First-principles data

compound & space group & case & theory & remark & result & expt. \\
\hline
cristobalite-type boron arsenate & - & (110) in-plane biaxial strain of +2% & GGA-PBEsol & - & total (electronic + ionic) dielectric constant 5.8 & - \\
ordered Ba$_{0.5}$Ca$_{0.5}$SnO$_{3}$ & P4/mmm, tetragonal & - & MACE-MPA-0 (machine-learned potential) & - & Voigt–Reuss–Hill shear modulus 80.13 GPa; Young's modulus (Voigt–Reuss–Hill average) 202.3 GPa; elastic stiffness coefficient c$_{11}$ 262.8 GPa; elastic stiffness coefficient c$_{12}$ 87.46 GPa; elastic stiffness coefficient c$_{13}$ 77.55 GPa; elastic stiffness coefficient c$_{33}$ 266.6 GPa & - \\
SC16 gallium arsenide & - & - & GFN1-xTB (tight binding) & - & Voigt–Reuss–Hill shear modulus 32.26 GPa; Young's modulus (Voigt–Reuss–Hill average) 80.55 GPa; elastic stiffness coefficient c$_{11}$ 98.26 GPa; elastic stiffness coefficient c$_{12}$ 30.94 GPa; elastic stiffness coefficient c$_{44}$ 31.35 GPa; isotropic Poisson ratio (VRH) 0.248 & GaAs (F-43m): shear modulus 46.6 GPa, Young's modulus 123 GPa, Poisson's ratio 0.24 \\
ordered Hf$_{0.5}$Zr$_{0.5}$ & P$\bar{6}$m2, hexagonal & (0001) in-plane biaxial strain of +1.5% & r²SCAN & - & average volume per atom 23.3 Å³ per atom & - \\
AuAgCd$_{2}$ & Fm$\bar{3}$m, cubic & same cell size and shape as AuAgZn$_{2}$ & optB88-vdW & - & electronic density of states near the Fermi level (within about 0.2 eV) 0.221 states/eV per atom; average Fermi velocity 15.54 10⁵ m/s; Voigt–Reuss–Hill shear modulus 34.15 GPa; Young's modulus (Voigt–Reuss–Hill average) 97.35 GPa; elastic stiffness coefficient c$_{11}$ 220.3 GPa; elastic stiffness coefficient c$_{12}$ 215.4 GPa & - \\
Sn$_{3}$Se$_{2}$Te & I4/mmm, tetragonal & (100) in-plane biaxial strain of -2% & GGA-PBEsol & - & c-axis lattice parameter 17.82 Å; ρ 6.503 g/cm^3; mean NN distance 2.927 Å; shortest Se–neighbor distance in the first coordination shell 2.898 Å; first-shell Se bond distance (max.) 3.036 Å; strain along the (100) plane normal 1.767 % & - \\
Mg2SnSiN4 & I-4 & - & PET-OMat-S+D3(BJ) (machine-learned potential) & without LO-TO splitting & highest Γ-point phonon frequency 769 1/cm & - \\
ordered W$_{0.75}$Mo$_{0.25}$Te$_{0.25}$Se$_{1.75}$ & Pm, monoclinic & (001) in-plane biaxial strain of +1.5% & PBE+D3(BJ) & - & strain energy E$_{s}$ 5.884 meV/atom; mean in-plane stress (negative in compression) 2.995 GPa & - \\